## tetragonal lanthanum oxyiodide [P4/nmm]
PBE+D3(BJ) results
computed lowest direct band-gap energy E_dir: 3.196 eV
experimental value: band gap = 4.82 eV (powder, diffuse reflectance)

## orthorhombic ordered Mg0.25Zn0.75O(010) surface [Amm2], t_film = 7.9 Å
DFT (PBE) results
⟨dNN⟩: 1.903 Å
film thickness (nucleus to nucleus): 6.964 Å
minimum nearest-neighbour distance: 1.854 Å

## tetragonal GeTiO3 [P4mm]
PBEsol+U results
computed Eg: 1.87 eV

## rhombohedral Nb2CN [R-3m], v_{Nb}^×, 28-atom cell, chemical potentials of the pure elements
MACE-MPA-0 (machine-learned potential) results
ΔEf: 2.37 eV

## polar orthorhombic zirconia(100) surface, t_film = 7.9 Å
DFT (PBE) results
remark: doubtful: a label or description may not fit the structure that was computed
electron affinity (EA): 3.47 eV
experimental value: ZrO2 (phase not stated): electron affinity = 2.4 eV

## GeBiSbTe4, Ga_{Ge} in a sheet, 1 out of 4
DFT (PBEsol) results
remark: doubtful: the moment doesn't fit the electron count, so bands are partly filled on this k-mesh
computed energy separation between the highest filled and lowest empty states: 0.000 eV

## K4NaCl5 [C2/m], (100) surface, 12.8 Å film
DFT (PBE) results
⟨dNN⟩: 2.968 Å
film thickness (nucleus to nucleus): 12.41 Å
minimum nearest-neighbour distance: 2.867 Å

## rhombohedral SnHfO3 [R-3]
r2SCAN+rVV10 results
V/N: 16.9 Å³/atom

## trigonal WVS2Se2 [P3m1]
rev-vdW-DF2 results
formation energy per atom: -0.82 eV per atom

## hexagonal tungsten mononitride(11-20) surface [P-6m2], t_film = 8.6 Å
DFT (r2SCAN) results
work function Φ: 4.51 eV
experimental value: WN (phase not stated): work function = 5 eV

## hexagonal CsVBr3(11-20) surface [P63/mmc], t_film = 7.5 Å
DFT (PBEsol) results
remark: not the ground state
⟨dNN⟩: 2.772 Å
film thickness (nucleus to nucleus): 6.963 Å
minimum nearest-neighbour distance: 2.549 Å

## CaHfNi10 [P6/mmm], Cd substituting for Ni (site 1 of 3), 10% Cd
DFT (PBEsol) results
remark: doubtful
net spin magnetic moment per cell: 1.715 Bohr magnetons

## ScCuS2 [P3m1], (11-20) surface, 5.6 Å film
DFT (PBEsol) results
⟨dNN⟩: 2.284 Å
film thickness (nucleus to nucleus): 3.936 Å
minimum nearest-neighbour distance: 2.188 Å

## cubic KBa [Pm-3m]
optB88-vdW results
V/N: 58.6 Å³/atom

## orthorhombic Zn3SSe2 [Cmc21]
DFT (r2SCAN) results
a: 11.81 Å
unit cell dimension b: 6.812 Å
cell parameter along the c axis: 6.455 Å
theoretical density: 4.940 g/cm³
⟨dNN⟩: 2.375 Å
minimum nearest-neighbour distance: 2.336 Å

## trigonal CoNi2Si6(11-20) surface [P-3m1], t_film = 7.6 Å
DFT (PBEsol) results
surface formation energy: 1.61 J m⁻²